AlB2-type B$_2$Hf [P6/mmm, No. 191] (uniaxial strain ε = +2% along [1$\bar{1}$00]) was studied in SOGGA, where its volume equals 10 Å³/atom. In experiments on unstrained B2Hf (P6/mmm), the volume is 9.90 Å³/atom (diffraction).

Within SOGGA, CsCl-type CuPd is found to have a volume of 13 Å³/atom. When it is measured, the volume is 13.34 Å³/atom (diffraction).